DFT results

| Compound | Symmetry | Functional | Formation energy [eV/atom] | measured |
|---|---|---|---|---|
| Ga11SiO18 | Cm, #8 | r2SCAN | -2.1 | - |
| VSbO4 | P21/m | r2SCAN+rVV10 | -2.1 | - |
| Al4GeAs2Se | I-4, #82 | r2SCAN | -0.5 | - |
| Mg2W3O8 | P63mc, #186 | r2SCAN | -2.4 | - |
| Sc5Ta2B12 | R-3m, #166 | r2SCAN | -0.9 | - |
| rock-salt indium arsenide | Fm-3m, #225 | r2SCAN | -0.1 | InAs (F-43m): formation enthalpy = -58.6 kJ/mol, or -0.304 eV/atom (298 K) |
| HfGeC6 | P63mc, #186 | r2SCAN | 0.8 | - |
| Mg3Ga2P4 | Pbam | r2SCAN | -0.5 | - |
| Pt2Te3 | P63/mmc, #194 | r2SCAN+D4 | -0.3 | - |
| Ho13Cr5Sb6O42 | P1, #1 | r2SCAN+U | -3.1 | - |
| B2 IrAl | Pm-3m, #221 | r2SCAN | -1.0 | formation enthalpy = -185.5 kJ/mol (powder, direct synthesis calorimetry) |
| LiMgPdAgSb2 | Pmm2, #25 | r2SCAN+rVV10 | -0.4 | - |